According to r2SCAN meta-GGA, CaNiGe [P213] has a volume of 20 Å³ per atom.

At the r²SCAN+U level, trigonal CoF2 [#164] shows a volume of 12 Å³ per atom. Measurements on CoF2 (P42/mnm) find a volume of 11.68 Å³/atom (diffraction).

At the r²SCAN+rVV10 level, orthorhombic Ta2NiB2Se [#59] shows a volume of 13 Å³ per atom.

At the r2SCAN meta-GGA level, orthorhombic KCaF3 [#62] shows a volume of 17 Å³ per atom.

At the r2SCAN meta-GGA level, R8 Ge [R-3] shows a volume of 21 Å³ per atom. In experiments on Ge (Fd-3m), the volume is 22.63 Å³/atom (diffraction).

At the GGA-PBE level, triclinic LiH5TeO6 [#1] shows a volume of 9 Å³ per atom.

According to r2SCAN meta-GGA, trigonal Ba3Zr2TeO9 [#164] has a volume of 15 Å³ per atom.

According to r2SCAN meta-GGA, MnSeS [Pmn21] has a volume of 21 Å³ per atom.

According to HSEsol, orthorhombic RbGaBr4 [#62] has a volume of 36 Å³ per atom.

At the GGA-PBE level, alpha-VIr [#65] shows a volume of 14 Å³ per atom. In the lab, VIr (Cmmm) shows a volume of 13.67 Å³/atom (diffraction).

According to r2SCAN meta-GGA, rhombohedral K2AgRhF6 [#146] has a volume of 16 Å³ per atom.

At the r2SCAN meta-GGA level, rhombohedral Y2Co15Al2 [#166] shows a volume of 13 Å³ per atom.